Formula  Space group  System  observed  Theory  Remark  Result
ZnBe<sub>3</sub>Te<sub>4</sub>  P6<sub>3</sub>mc, No. 186  point defect H<sub>i</sub>  -  r2SCAN+rVV10, against HSE06's band edges  -  depth of the donor charge transition level from the CBM 1.85 eV; acceptor energy level E<sub>A</sub> measured from the top of the valence band 0.63 eV; depth of the deepest CTL from the closest band edge 0.63 eV; E<sub>f</sub>(H_i⁺, E<sub>F</sub> = E<sub>VBM</sub>) 1.58 eV
Nb<sub>2</sub>MoB<sub>2</sub>  P4/mbm, No. 127  point defect O<sub>i</sub>  -  r2SCAN  -  binding energy of a single interstitial O atom 0.77 eV; volume occupied by a single inserted O atom 7.0 Å^3; ΔM<sub>tot</sub> of the cell on adding one O atom 0.00 μB
W<sub>2</sub>FeOsGe<sub>2</sub>  P-4m2, No. 115  -  -  HSEsol  -  net magnetization 0.00 μB per atom
In<sub>4</sub>Nb<sub>7</sub>Mo<sub>5</sub>O<sub>24</sub>  P2<sub>1</sub>/m, No. 11  -  -  r2SCAN  -  incompressibility 82 GPa
FeCo<sub>3</sub>Sb<sub>4</sub>  C2/m, No. 12  -  -  r2SCAN  -  G 58 GPa; modulus of elasticity 139 GPa
HgScInSnS<sub>6</sub>  P2/c, No. 13  -  -  r2SCAN+rVV10  -  formation energy -0.93 eV per atom
Sr<sub>19</sub>In<sub>2</sub>Sn<sub>19</sub>O<sub>40</sub>  P1, No. 1  -  -  HSE06+D3  -  net magnetization 0.00 μB per atom
WMnIr2  P4/mmm  -  -  r2SCAN, from the Fermi surface  -  mean plasma frequency 4.86 eV
Cu<sub>2</sub>CdGeTe<sub>2</sub>S<sub>2</sub>  C2, No. 5  (100) surface  -  r2SCAN  -  IP 4.89 eV
SrSc34O5N30  I4/m  -  -  r2SCAN  -  net magnetization 0.00 μB per atom
La<sub>3</sub>Ge<sub>2</sub>  R-3, No. 148  -  -  PBEsol  -  volume per atom 29.1 Å^3/atom
Ge3Mo2O12  P21/c  -  -  r2SCAN+rVV10  -  G 52 GPa; modulus of elasticity 135 GPa
Be<sub>2</sub>Al<sub>3</sub>PN<sub>6</sub>  P31m, No. 157  -  -  r2SCAN  -  incompressibility 210 GPa
CuSi<sub>2</sub>P<sub>3</sub>  Cc, No. 9  -  -  an optimally tuned hybrid (PBE-based, with a spin-orbit correction)  -  computed band gap indirectness (E<sub>dir</sub> − E<sub>g</sub>) from the optimally tuned hybrid 0.00 eV
CoNi<sub>2</sub>Ga<sub>3</sub>Ge  R-3m, No. 166  (0001) surface  -  r2SCAN  -  electron work function 5.03 eV
KNb7Bi2  P4/nmm  -  -  r2SCAN+rVV10  -  G 16 GPa; modulus of elasticity 40 GPa
KGdH4  Pnma  -  -  r2SCAN  -  net magnetization 0.00 μB per atom
ThNi<sub>3</sub>  P6<sub>3</sub>/mmc, No. 194  -  -  r2SCAN  -  formation energy -0.31 eV per atom
HfZrC  F-43m  (111) surface  -  r2SCAN  -  surface energy per unit area 2.35 J m⁻²
M-YTaO<sub>4</sub>  C2/c, No. 15  -  formation enthalpy -2067 kJ/mol, or -3.571 eV/atom (powder, 298 K, oxide melt solution calorimetry)  r2SCAN  -  formation energy -3.56 eV per atom
CuO<sub>2</sub>  Pnnm, No. 58  -  -  r2SCAN+rVV10  -  incompressibility 185 GPa
LiCu<sub>3</sub>ZnSi<sub>2</sub>S<sub>7</sub>  P1, No. 1  (104) surface  -  r2SCAN  may be polar  surface energy per unit area 0.54 J m⁻²
Y<sub>2</sub>ThGeON<sub>4</sub>  I4/mcm, No. 140  -  -  r2SCAN+U ΔSCF, scaled to measurement  -  estimated energy of the first Ce³⁺ 4f–5d absorption band 1.83 eV
NiGaSi  R-3m, No. 166  -  -  r2SCAN  -  G 48 GPa; modulus of elasticity 129 GPa